Simulation summary

According to DFT-PBE, Ga3V3N8 in P-6 has a ρ_calc of 4.245 g cm⁻³, an average nearest-neighbor distance ⟨dNN⟩ of 1.803 Å, a length of lattice vector a of 8.221 Å, a lattice constant c of 3.169 Å and a mean distance between the gallium site and the 4 closest atoms of 1.942 Å.
At the DFT-PBEsol level, ordered CdSe0.8Te0.2 in C2/m shows a ρ_calc of 7.215 g cm⁻³, an average nearest-neighbor distance ⟨dNN⟩ of 2.768 Å, a length of lattice vector a of 13.43 Å, a b of 3.995 Å, a lattice constant c of 9.923 Å and a conventional unit-cell parameter β of 119.6 deg.
According to DFT-PBEsol, TaVSi2 in R-3m has a ρ_calc of 7.812 g cm⁻³, an average nearest-neighbor distance ⟨dNN⟩ of 2.452 Å, a length of lattice vector a of 3.553 Å, a lattice constant c of 16.80 Å and a mean distance between the vanadium site and the 6 closest atoms of 2.419 Å.
At the DFT-r2SCAN level, In2GaP3 in P3m1 shows a ρ_calc of 4.540 g cm⁻³, an average nearest-neighbor distance ⟨dNN⟩ of 2.456 Å, a length of lattice vector a of 4.069 Å, a lattice constant c of 10.01 Å and a mean distance between the phosphorus site and the 4 closest atoms of 2.496 Å.
According to DFT-PBEsol, NaCsSe in P4/nmm has a ρ_calc of 3.541 g cm⁻³, an average nearest-neighbor distance ⟨dNN⟩ of 2.980 Å, a length of lattice vector a of 5.088 Å, a lattice constant c of 8.509 Å and a mean distance between the cesium site and the 4 closest atoms of 3.438 Å. Experiment gives it a = 4.99, c = 8.087 Å (diffraction).
At the DFT-PBEsol level, Hf2GeSiO8 in I-4 shows a ρ_calc of 8.184 g cm⁻³, an average nearest-neighbor distance ⟨dNN⟩ of 1.786 Å, a length of lattice vector a of 4.779 Å, a lattice constant c of 10.41 Å and a mean distance between the hafnium site and the 8 closest atoms of 2.178 Å.
According to DFT-PBEsol, Ga5N4Sb in I-4m2 has a ρ_calc of 6.114 g cm⁻³, an average nearest-neighbor distance ⟨dNN⟩ of 2.057 Å, a length of lattice vector a of 3.161 Å, a lattice constant c of 28.62 Å and a mean distance between the nitrogen site and the 4 closest atoms of 1.950 Å.
At the DFT-r2SCAN level, Nb2Mo2Ge3Si5 in Amm2 shows a ρ_calc of 6.973 g cm⁻³, an average nearest-neighbor distance ⟨dNN⟩ of 2.659 Å, a length of lattice vector a of 9.282 Å, a b of 4.647 Å, a lattice constant c of 8.127 Å and a mean distance between the niobium site and the 10 closest atoms of 2.686 Å.
According to DFT-PBEsol, ScYO3 in R3c has a ρ_calc of 4.767 g cm⁻³, an average nearest-neighbor distance ⟨dNN⟩ of 2.092 Å, a length of lattice vector a of 5.541 Å, a lattice constant c of 14.30 Å and a mean distance between the yttrium site and the 6 closest atoms of 2.283 Å. Experiment gives ScYO3 (perovskite, Pnma) a density of 4.931 g/cm³ (from unit-cell volume).
At the DFT-PBE level, NbSiC2 in P63mc shows a ρ_calc of 4.850 g cm⁻³, an average nearest-neighbor distance ⟨dNN⟩ of 1.968 Å, a length of lattice vector a of 3.208 Å, a lattice constant c of 11.14 Å and a mean distance between the niobium site and the 4 closest atoms of 2.084 Å.
At the DFT-PBEsol level, PbSnC2 in P-4m2 shows a ρ_calc of 8.557 g cm⁻³, an average nearest-neighbor distance ⟨dNN⟩ of 2.206 Å, a length of lattice vector a of 3.634 Å, a lattice constant c of 5.143 Å and a mean distance between the tin site and the 4 closest atoms of 2.185 Å.
At the DFT-PBE level, gallium(III) sulfide in R-3c shows a ρ_calc of 4.153 g cm⁻³, an average nearest-neighbor distance ⟨dNN⟩ of 2.429 Å, a length of lattice vector a of 6.224 Å, a lattice constant c of 16.85 Å and a mean distance between the gallium site and the 6 closest atoms of 2.493 Å. Measurements on Ga2S3 (β) find a density of 3.63 g/cm³ (300 K).
According to DFT-PBEsol, Ba2LiGaO4 in P4/mmm has a ρ_calc of 5.537 g cm⁻³, an average nearest-neighbor distance ⟨dNN⟩ of 2.080 Å, a length of lattice vector a of 3.977 Å, a lattice constant c of 7.874 Å and a mean distance between the gallium site and the 6 closest atoms of 2.050 Å.
According to DFT-PBE, Pb2HfRuO6 in C2/m has a ρ_calc of 9.785 g cm⁻³, an average nearest-neighbor distance ⟨dNN⟩ of 2.139 Å, a length of lattice vector a of 9.919 Å, a b of 5.742 Å, a lattice constant c of 5.776 Å and a conventional unit-cell parameter β of 125.4 deg.
At the r2SCAN+D3(BJ) level, PbZrBr6 in P312 shows a ρ_calc of 4.600 g cm⁻³, an average nearest-neighbor distance ⟨dNN⟩ of 2.686 Å, a length of lattice vector a of 7.171 Å, a lattice constant c of 6.305 Å and a mean distance between the zirconium site and the 6 closest atoms of 2.641 Å.
According to DFT-PBEsol, CdNi2O4 in Fd-3m ((110) plane strained biaxially by -1.5%) has a ρ_calc of 6.550 g cm⁻³, an average nearest-neighbor distance ⟨dNN⟩ of 1.959 Å, a minimum first-shell coordination distance d_min of O of 1.927 Å, a longest O–X distance (X = first-shell neighbor) of 2.130 Å and a perpendicular strain ε⊥ along the (110) normal of 1.913 %.
According to DFT-PBE, ZrRu3B2 in P6/mmm has a ρ_calc of 9.061 g cm⁻³, an average nearest-neighbor distance ⟨dNN⟩ of 2.294 Å, a length of lattice vector a of 5.453 Å, a lattice constant c of 2.961 Å and a mean distance between the ruthenium site and the 4 closest atoms of 2.161 Å.
According to PBE+D3(BJ), Ga2SeS in P-6m2 (remark: doubtful) has a ρ_calc of 4.500 g cm⁻³ and a lattice constant c of 15.63 Å.
At the DFT-PBE level, Sr2CoWS6 in Fm-3m shows a ρ_calc of 4.870 g cm⁻³, an average nearest-neighbor distance ⟨dNN⟩ of 2.530 Å, a length of lattice vector a of 9.407 Å and a mean distance between the cobalt site and the 6 closest atoms of 2.324 Å.
At the DFT-PBE level, ordered Si0.5Sn0.5 in P63mc shows a ρ_calc of 4.388 g cm⁻³, an average nearest-neighbor distance ⟨dNN⟩ of 2.619 Å, a length of lattice vector a of 4.272 Å, a lattice constant c of 7.031 Å and a minimum Sn–neighbor distance d_min of 2.619 Å.
At the DFT-PBEsol level, TiIrSi2 in Pmmm shows a ρ_calc of 9.122 g cm⁻³, an average nearest-neighbor distance ⟨dNN⟩ of 2.604 Å, a length of lattice vector a of 3.500 Å, a b of 3.857 Å, a lattice constant c of 3.995 Å and a mean distance between the iridium site and the 12 closest atoms of 2.679 Å.
According to DFT-PBE, HfZrS4 in R-3m has a ρ_calc of 5.681 g cm⁻³, an average nearest-neighbor distance ⟨dNN⟩ of 2.557 Å, a length of lattice vector a of 4.714 Å, a lattice constant c of 18.13 Å and a mean distance between the sulfur site and the 4 closest atoms of 2.710 Å.
According to DFT-PBE, TiSi2O6 in C222 has a ρ_calc of 2.308 g cm⁻³, an average nearest-neighbor distance ⟨dNN⟩ of 1.650 Å, a length of lattice vector a of 5.179 Å, a b of 9.493 Å, a lattice constant c of 5.855 Å and a mean distance between the titanium site and the 4 closest atoms of 1.814 Å.
At the DFT-PBEsol level, CdV2Se4 in Fd-3m shows a ρ_calc of 5.689 g cm⁻³, an average nearest-neighbor distance ⟨dNN⟩ of 2.550 Å, a length of lattice vector a of 10.74 Å and a mean distance between the vanadium site and the 6 closest atoms of 2.544 Å.
At the DFT-PBEsol level, manganese gallate in Fd-3m (remark: not the ground state) shows a ρ_calc of 5.702 g cm⁻³, an average nearest-neighbor distance ⟨dNN⟩ of 2.008 Å, a length of lattice vector a of 8.443 Å and a mean distance between the gallium site and the 6 closest atoms of 2.006 Å. As measured, it has a = 8.435 Å (spinel, partly inverse, Mn0.80Ga0.20 on tetrahedral sites).
According to DFT-r2SCAN, C14 YMg2 in P63/mmc has a ρ_calc of 2.930 g cm⁻³, an average nearest-neighbor distance ⟨dNN⟩ of 3.158 Å, a length of lattice vector a of 6.044 Å, a lattice constant c of 9.854 Å and a mean distance between the magnesium site and the 6 closest atoms of 3.033 Å. Experiment gives it a = 6.037 Å (MgZn2 type).
At the PBE+D3(BJ) level, SbNbH8 in C2/m shows a ρ_calc of 4.901 g cm⁻³, an average nearest-neighbor distance ⟨dNN⟩ of 1.741 Å, a length of lattice vector a of 6.106 Å, a b of 3.711 Å, a lattice constant c of 7.051 Å and a conventional unit-cell parameter β of 109.2 deg.
According to DFT-PBEsol, BaPbTi2O6 in Fm-3m has a ρ_calc of 7.252 g cm⁻³, an average nearest-neighbor distance ⟨dNN⟩ of 2.136 Å, a length of lattice vector a of 7.890 Å and a mean distance between the lead site and the 12 closest atoms of 2.789 Å.
At the DFT-PBEsol level, ScAgSe2 in R3m shows a ρ_calc of 5.629 g cm⁻³, an average nearest-neighbor distance ⟨dNN⟩ of 2.594 Å, a length of lattice vector a of 3.885 Å, a lattice constant c of 21.04 Å and a mean distance between the Se site and its first-shell neighbors of 2.680 Å. In experiments on ScAgSe2 (orthorhombic, AgErSe2 type, P212121), the density is 5.33 g/cm³ (X-ray density).
According to DFT-PBEsol, Ti2NbCN2 in Imm2 has a ρ_calc of 6.378 g cm⁻³, an average nearest-neighbor distance ⟨dNN⟩ of 2.114 Å, a length of lattice vector a of 3.039 Å, a b of 4.284 Å, a lattice constant c of 9.145 Å and a mean distance between the titanium site and the 6 closest atoms of 2.138 Å.
According to DFT-PBEsol, MgHgO2 in Pmn21 has a ρ_calc of 7.482 g cm⁻³, an average nearest-neighbor distance ⟨dNN⟩ of 2.032 Å, a length of lattice vector a of 3.388 Å, a b of 6.277 Å, a lattice constant c of 5.362 Å and a mean distance between the mercury site and the 4 closest atoms of 2.270 Å.
According to DFT-PBEsol, Cr3Mn3Pt2 in P-6m2 has a ρ_calc of 12.43 g cm⁻³, an average nearest-neighbor distance ⟨dNN⟩ of 2.427 Å, a length of lattice vector a of 5.213 Å, a lattice constant c of 4.037 Å and a mean distance between the chromium site and the 12 closest atoms of 2.550 Å.